Simulation summary

LAK run on Pt (Fm-3m) finished: average volume per atom = 16 A^3/atom; vs experiment: volume = 15.08 Å³/atom (diffraction)
PET-OMAD-S (machine-learned potential) run on BSb (F-43m) finished: average volume per atom = 18 A^3/atom
DFT-r2SCAN run on IrO2 (P42/mnm) finished: average volume per atom = 11 A^3/atom; vs experiment: volume = 10.68 Å³/atom (diffraction)
DFT-PBEsol run on InAl2P2As (P3m1) finished: average volume per atom = 23 A^3/atom
DFT-PBE run on ruthenium dioxide (RuO2) (P4_2/mnm), under uniaxial strain of +1.5% in the [110] direction finished: average volume per atom = 11 A^3/atom; vs experiment: unstrained RuO2 (P42/mnm): volume = 10.45 Å³/atom (diffraction)
PET-OMAD-S (machine-learned potential) run on GaAuPdSb (P3m1) finished: average volume per atom = 19 A^3/atom
PET-OMat-S (machine-learned potential) run on L12 TiPd3 (Pm-3m) finished: average volume per atom = 15 A^3/atom; vs experiment: volume = 13.94 Å³/atom (diffraction)
DFT (LDA) run on wurtzite ZnO (P63mc) finished: average volume per atom = 11 A^3/atom; vs experiment: volume = 11.90 Å³/atom (293 K, diffraction)
DFT-PBEsol run on WTiN2 (P-6m2) finished: average volume per atom = 10 A^3/atom
MACE-MPA-0 (machine-learned potential) run on Hf2CP (R-3m) finished: average volume per atom = 15 A^3/atom
DFT-PBE run on rutile-type zinc fluoride finished: average volume per atom = 12 A^3/atom; vs experiment: volume = 11.56 Å³/atom (293 K, diffraction)
DFT-PBEsol run on Mo2AlN (P63/mmc) finished: average volume per atom = 13 A^3/atom
DFT-PBE run on ordered AlP0.75As0.25 (R3m) finished: average volume per atom = 22 A^3/atom
MACE-MPA-0 (machine-learned potential) run on AgCo2W (P4/mmm) finished: average volume per atom = 13 A^3/atom
DFT-PBE run on cubic antiperovskite Ca3NSb, under uniaxial strain of +2.4% in the [001] direction finished: average volume per atom = 23 A^3/atom; vs experiment: unstrained Ca3NSb (Pm-3m): volume = 22.87 Å³/atom (diffraction)
DFT-r2SCAN run on sudburyite (PdSb) (P63/mmc) finished: average volume per atom = 21 A^3/atom; vs experiment: volume = 20.10 Å³/atom (diffraction)